DFT results

Hf3CN2 (space group P-3m1) by GGA-PBE (remark: doubtful: it includes the strain energy of another functional's geometry) -> E$_f$ -1.64 eV/atom
rhombohedral potassium sodium copper antimonide (K$_4$NaCuSb$_2$) (space group #166) by SevenNet-0 (machine-learned potential) -> E$_f$ -0.33 eV/atom
rhombohedral cadmium chloride (CdCl$_2$) (space group #166) by r2SCAN+D3(BJ) -> E$_f$ -1.38 eV/atom; vs expt.: formation enthalpy = -93 kcal/mol (291 K)
monoclinic intermetallic SrCaPd$_2$In (space group #9) by GGA-PBEsol -> E$_f$ -0.67 eV/atom
ZrTiW2N2 (space group Amm2) by PET-MAD-S 1.6 (machine-learned potential) (remark: doubtful: the cell's symmetry or starting geometry may have kept it from a lower structure) -> E$_f$ -0.80 eV/atom
orthorhombic intermetallic TiMoCo (space group #46) by MACE-MPA-0 (machine-learned potential) -> E$_f$ -0.18 eV/atom
rhombohedral Ge1 S1 Sn1 Te1 (space group #160) by GGA-PBEsol -> E$_f$ -0.27 eV/atom
monoclinic Ge2 Pb1 Si16 Sn1 (space group #6) by MACE-MPA-0 (machine-learned potential) -> E$_f$ 0.10 eV/atom
rhombohedral intermetallic Sr$_2$Pd$_3$Pt (space group #166) by r2SCAN meta-GGA -> E$_f$ -0.74 eV/atom
3R-MoSe$_2$ by rev-vdW-DF2 -> E$_f$ -0.64 eV/atom; vs expt.: MoSe2 (P63/mmc): formation enthalpy = -0.8091 eV/atom (powder, 298.15 K, fluorine-combustion calorimetry)
hexagonal zirconium tungsten nitride (ZrWN$_2$) (space group #187) by BLYP (remark: doubtful: it includes the strain energy of another functional's geometry) -> E$_f$ -0.74 eV/atom
hexagonal intermetallic LiMg$_2$ (space group #194) by PET-OMat-S (machine-learned potential) -> E$_f$ -0.03 eV/atom